First-principles data

Task: estimate the r2SCAN result for Na<sub>7</sub>O<sub>2</sub>Cl<sub>3</sub> [I4/mmm].
Answer: average volume per atom 18.9 A^3/atom

Q: What does HSE06+D3 give for ordered Hg<sub>0.2</sub>Cd<sub>0.8</sub>Te [R3m]?
A: The average volume per atom is 33.5 A^3/atom.

When LaFeO3 (Pnma) is measured, the volume is 12.10 Å³/atom (50 K, diffraction).
Task: estimate the r²SCAN+U result for rhombohedral LaFeO3 [R-3c].
Answer: average volume per atom 12.2 A^3/atom

Q: What does r2SCAN give for AuLa [Pnma]?
A: The average volume per atom is 27.6 A^3/atom.

Q: What does r²SCAN+rVV10 give for chalcopyrite cadmium germanium diarsenide?
A: The average volume per atom is 24.9 A^3/atom.

Task: estimate the r2SCAN result for Zr2Ni3 [Fdd2].
Answer: average volume per atom 15.0 A^3/atom

Task: estimate the r²SCAN+U+rVV10 result for CoK<sub>3</sub>I<sub>5</sub> [Pnma].
Answer: average volume per atom 39.6 A^3/atom

Task: estimate the r2SCAN result for FeMg<sub>2</sub>BiO<sub>6</sub> [R3].
Answer: average volume per atom 11.1 A^3/atom

Q: What does r2SCAN give for CoBaSi<sub>2</sub> [Pmmn]?
A: The average volume per atom is 20.2 A^3/atom.

Task: estimate the r²SCAN+U result for Fe<sub>2</sub>Li<sub>2</sub>Si<sub>4</sub>O<sub>11</sub> [P-1].
Answer: average volume per atom 11.0 A^3/atom

As measured, CdCN2 (R-3m) has a volume of 13.10 Å³/atom (diffraction).
Task: estimate the r2SCAN result for CdCN2 [R-3m].
Answer: average volume per atom 13.2 A^3/atom

Task: estimate the r2SCAN result for SrPt2 [Fd-3m].
Answer: average volume per atom 19.9 A^3/atom

Task: estimate the r²SCAN+rVV10 result for Sb4Se3S3 [Pmc21].
Answer: average volume per atom 25.9 A^3/atom

As measured, MoPt2Si3 (Pmc21) has a volume of 14.57 Å³/atom (293 K, diffraction).
Q: What does r2SCAN give for MoPt2Si3 [Pmc21]?
A: The average volume per atom is 14.7 A^3/atom.

Q: What does HSE06 give for BaCd2O3 [Pmmn]?
A: The average volume per atom is 16.0 A^3/atom.

Experiment gives RbAsO2 (Pbcm) a volume of 19.13 Å³/atom (diffraction).
Task: estimate the r²SCAN+rVV10 result for RbAsO2 [Pbcm].
Answer: average volume per atom 19.0 A^3/atom

Q: What does r2SCAN give for Cu<sub>4</sub>HfSi<sub>2</sub> [P4<sub>2</sub>/mnm]?
A: The average volume per atom is 13.3 A^3/atom.

Q: What does r²SCAN+rVV10 give for Ga<sub>2</sub>MgSiAs<sub>4</sub> [I-42m]?
A: The average volume per atom is 22.9 A^3/atom.

Task: estimate the r²SCAN+rVV10 result for Pb<sub>3</sub>CaTe<sub>4</sub> [Cmmm].
Answer: average volume per atom 33.8 A^3/atom

Experimentally, FeAs2 (Pnnm) has a volume of 15.23 Å³/atom (diffraction).
Q: What does r2SCAN give for loellingite iron diarsenide?
A: The average volume per atom is 15.0 A^3/atom.

Task: estimate the r²SCAN+rVV10 result for In<sub>3</sub>AgAs<sub>2</sub>Te<sub>2</sub> [P-4m2].
Answer: average volume per atom 30.7 A^3/atom

Q: What does r²SCAN+U give for Al<sub>2</sub>Mn<sub>3</sub>Ge<sub>3</sub>O<sub>12</sub> [Ia-3d]?
A: The average volume per atom is 10.5 A^3/atom.

Q: What does r2SCAN give for HfMoN2 [P4/mmm]?
A: The average volume per atom is 11.1 A^3/atom.

In the lab, OsAs2 (Pnnm) shows a volume of 16.82 Å³/atom (diffraction).
Q: What does HSE06 give for omeiite (OsAs<sub>2</sub>) [Pnnm]?
A: The average volume per atom is 16.8 A^3/atom.